Computed values

Within r²SCAN+D3(BJ)-ATM, hexagonal Ag1 Cu2 In1 [#187] is found to have a formation energy per atom of 0.22 eV/atom.
Within MS2, cubic Al6 Ca1 [#221] (remark: doubtful: it includes the strain energy of another functional's geometry) is found to have a formation energy per atom of 0.39 eV/atom.
RuS2 [P42/mnm] was studied in r²SCAN+D3(BJ), where its formation energy per atom equals -0.47 eV/atom. Experiment gives RuS2 (Pa-3) a formation enthalpy of -206 kJ/mol.
tetragonal As2 B1 Ga1 [#115] was studied in DFT-LDA, where its formation energy per atom equals 0.02 eV/atom.
Within PW91, TaSi [Pm-3m] is found to have a formation energy per atom of -0.04 eV/atom.
Within PET-MAD-S 1.6 (machine-learned potential), GaAl2NP2 [P3m1] is found to have a formation energy per atom of -0.58 eV/atom.
HfTaC2 [P4/nmm] was studied in GGA-PBEsol, where its formation energy per atom equals -0.85 eV/atom.
rock-salt hafnium(III) nitride was studied in PET-OMAD-S (machine-learned potential), where its formation energy per atom equals -1.94 eV/atom. As measured, HfN (Fm-3m) has a formation enthalpy of -369.3 kJ/mol, or -1.914 eV/atom (298 K).
tetragonal lanthanum aluminum germanide (LaAlGe) [#129] was studied in PW91, where its formation energy per atom equals -0.51 eV/atom.
Within WC, wurtzite boron monophosphide is found to have a formation energy per atom of -0.44 eV/atom. Experiment gives BP (cubic, F-43m) a formation enthalpy of -115.5 kJ/mol (298 K).
OsB2 [P63/mmc] was studied in PET-OMAD-S (machine-learned potential), where its formation energy per atom equals -0.23 eV/atom.
SnSi5 [I-4m2] was studied in GGA-PBEsol, where its formation energy per atom equals 0.09 eV/atom.
CrB-type niobium monoboride was studied in PET-OMat-S (machine-learned potential), where its formation energy per atom equals -0.76 eV/atom.
trigonal Ag1 Al1 Ti2 [#156] was studied in r2SCAN meta-GGA, where its formation energy per atom equals -0.10 eV/atom.
hexagonal P2 Sc1 [#191] was studied in PET-OMAD-S (machine-learned potential), where its formation energy per atom equals -0.55 eV/atom.
Within r2SCAN meta-GGA, rhombohedral Cd2 Li5 [#166] is found to have a formation energy per atom of -0.18 eV/atom.
tetragonal Al5 Cu1 Ru1 W1 [#123] was studied in revPBE (remark: doubtful: it includes the strain energy of another functional's geometry), where its formation energy per atom equals -0.29 eV/atom.
rhombohedral C2 Hf1 Mo1 V1 [#160] was studied in GGA-PBEsol, where its formation energy per atom equals -0.51 eV/atom.
Within rSCAN, TlSbTe2 [R-3m] is found to have a formation energy per atom of -0.25 eV/atom.
Within GGA-PBEsol, In2Si2O7 [C2/m] is found to have a formation energy per atom of -2.35 eV/atom.
Ca3CdO4 [Pm-3m] was studied in PBE+D3 (remark: doubtful: it includes the strain energy of another functional's geometry), where its formation energy per atom equals -2.56 eV/atom.
Within MS2, orthorhombic C4 Nb3 Zr1 [#47] (remark: doubtful: it includes the strain energy of another functional's geometry) is found to have a formation energy per atom of -0.66 eV/atom.
Within GGA-PBEsol, TiTaAg2 [P-6m2] is found to have a formation energy per atom of 0.21 eV/atom.
Within GGA-PBE, AlB2N2P [I-4m2] (remark: doubtful: it includes the strain energy of another functional's geometry) is found to have a formation energy per atom of -0.73 eV/atom.